Calculated properties

K2HgSiTe4 (P4/nbm, #125), ordered P-42m structure with 100% unlike-atom pairs by HSE06 → volume 34.2 A^3/atom
Ti3MoCo2Si3 (Amm2, #38), (001) in-plane biaxial strain of +2% by HSE06 → volume 13.7 A^3/atom
AgAlTiSe4 (I-4, #82) by PBEsol → heat of formation -0.67 eV/atom
Li3PSe4 (Pmn21), -2.4% biaxial strain in the (010) plane, other dimensions held by r2SCAN (remark: doubtful) → reciprocal of the direction-averaged inverse hole effective mass 1.242 m_e
TaW4MoC6 (P3m1, #156), in the unit cell of TaW4MoN6 by PBEsol → D(E) averaged from about 0.4 eV below to about 0.4 eV above EF 0.290 states/eV per atom
C7H7Cl2CuN7 (P-1, #2), at 3 GPa by rVV10 → frequency of the lowest Γ-point optical mode (negative values denote imaginary frequencies) 43.32 cm⁻¹
TiNb3S4Se4 (P3m1, #156), at 3 GPa by r2SCAN+D3(BJ) (remark: doubtful) → total magnetic moment per atom 0.21 Bohr magnetons per atom
CrPt9Cu2 (P4/mmm, #123) by HSE06 → computed band gap 0.00 eV
Ti3Co2NiSi3 (Cm) by r2SCAN → D(E) averaged from about 0.2 eV below to about 0.2 eV above EF 0.526 states/eV per atom
BTe3O3F15 (P63/m, #176), +3% biaxial strain in (0001), no Poisson relaxation by PBEsol+D3(BJ) → me* 2.01 m_e
FeNi2B (Pnma, #62) by PET-OMat-S (machine-learned potential) → frequency of the lowest Γ-point optical mode (negative values denote imaginary frequencies) 81.15 cm⁻¹
Ti2VMoS8 (Pmm2, #25) by rMS-RPBEl (remark: doubtful) → absorption index k at 589 nm 1.037
PbGeTe6 (P4/mmm), +0.8% biaxial strain in the (110) plane by r2SCAN (remark: doubtful) → strain energy Es 0.538 meV/atom
rocksalt YN (Fm-3m, #225), (111) in-plane biaxial strain of -0.5% by MACE-MPA-0+D3(BJ) (machine-learned potential) → strain energy Es 0.856 meV/atom, ⟨σ∥⟩ (tension positive) -1.924 GPa
C26H18Se2 (P-1, #2), at 0.5 GPa by r2SCAN+D3(BJ) → volume 10.0 A^3/atom [experiment: C26H18Se2 (P-1) at ambient pressure: volume = 11.06 Å³/atom (292 K, diffraction)]
La2NiHgO6 (R-3) by CHGNet 0.3.0 (machine-learned potential) → frequency of the lowest Γ-point optical mode (negative values denote imaginary frequencies) 78.69 cm⁻¹